formula & space group & case & method & remark & formation energy [eV per atom] & measured \\
\hline
W2MoSe4Te2 & Cm & - & DFT (LDA) & doubtful: it includes the strain energy of another functional's geometry & -0.42 & - \\
Al$_{3}$Ni$_{4}$Co & #65 & - & DFT (LDA) & doubtful: it includes the strain energy of another functional's geometry & -0.53 & - \\
CoZr$_{3}$Hf$_{3}$Sb$_{2}$ & #189 & - & WC & doubtful: it includes the strain energy of another functional's geometry & -0.59 & - \\
Ti$_{12}$Zr$_{6}$O & #166 & - & DFT-HSE06 & doubtful: it includes the strain energy of another functional's geometry & -0.25 & - \\
Al$_{6}$Pt$_{2}$Fe$_{3}$Mn & #107 & - & DFT-PBEsol & - & -0.56 & - \\
Ga$_{6}$PNAs$_{3}$Sb & #6 & - & DFT-PBEsol & - & -0.21 & - \\
Rh8AlGa7 & R3 & - & PET-OMAD-S+D3(BJ) (machine-learned potential) & - & -0.70 & - \\
InGa2S4 & Pm & - & rev-vdW-DF2 & - & -0.64 & - \\
HfZrO$_{4}$ (HZO) & #109 & - & MACE-MPA-0 (machine-learned potential) & - & -3.59 & - \\
RhTi$_{2}$Si$_{2}$ & #127 & - & MACE-MPA-0 (machine-learned potential) & - & -0.87 & - \\
In$_{2}$ScTe$_{4}$ & #74 & - & PET-MAD-S 1.6 (machine-learned potential) & - & -0.78 & - \\
Zr3SSe3Te2 & Cm & - & r2SCAN+D3(BJ) & - & -1.45 & - \\
Si$_{2}$SeS & #1 & - & DFT (LDA) & doubtful: it includes the strain energy of another functional's geometry & -0.36 & - \\
CaLaCuTe3 & P21/m & - & DFT (LDA) & doubtful: it includes the strain energy of another functional's geometry & -1.16 & - \\
PtCa$_{3}$Sr & #221 & - & DFT-r2SCAN & - & -0.48 & - \\
NiRh$_{2}$Pd$_{2}$ & #8 & - & SevenNet-l3i5 (machine-learned potential) & - & 0.09 & - \\
Ca6S2OCl6 & P-31m & - & PBEsol+D3 & - & -2.62 & - \\
Pb4CdTe2S3 & Immm & - & AM05 & doubtful: it includes the strain energy of another functional's geometry & -0.38 & - \\
Mg4Pt2PdAg & R-3m & - & DFT-HSE06 & doubtful: it includes the strain energy of another functional's geometry & -0.77 & - \\
Ti2NbRh3 & P4/mmm & - & DFT (LDA) & doubtful: it includes the strain energy of another functional's geometry & -0.65 & - \\
SnW$_{2}$TaS$_{8}$ & #8 & two-dimensional structure, 1-layer slab & DFT (LDA) & doubtful: it includes the strain energy of another functional's geometry & -0.78 & - \\
NaPSe3 & C2/m & - & WC & doubtful: it includes the strain energy of another functional's geometry & -0.39 & - \\
Zr$_{2}$La$_{2}$GeO$_{9}$ & #12 & - & DFT-PBEsol & - & -3.12 & - \\
GaPOS$_{3}$ & #1 & - & MACE-MPA-0 (machine-learned potential) & - & -0.82 & - \\
SnZrS$_{2}$Se$_{2}$ & #31 & - & DFT-PBEsol & doubtful: it includes the strain energy of another functional's geometry & -0.86 & - \\
ZnPt$_{3}$Sb$_{2}$ & #63 & - & BLYP & doubtful: it includes the strain energy of another functional's geometry & -0.37 & - \\
Sc$_{2}$Y$_{3}$Sb$_{3}$ & #193 & - & PBEsol+SOC & doubtful: it includes the strain energy of another functional's geometry & -1.00 & - \\
AlPt$_{2}$ & #62 & - & DFT-PBEsol & - & -0.86 & AlPt2 (Pmma): formation enthalpy = -264 kJ/mol (quoted from the de Boer 1988 and Pretorius 1991 compilations) \\
Na$_{2}$GeSe$_{3}$ & #14 & - & DFT-PBEsol & - & -0.74 & - \\
Sr2Ag2ZrS5 & C2/m & - & PET-MAD-S 1.6 (machine-learned potential) & - & -1.60 & - \\
PdCsCl$_{3}$ & #72 & - & PET-OMAD-S (machine-learned potential) & - & -1.16 & - \\
Ga$_{2}$SiO$_{5}$ & #63 & - & MACE-MPA-0 (machine-learned potential) & - & -2.25 & - \\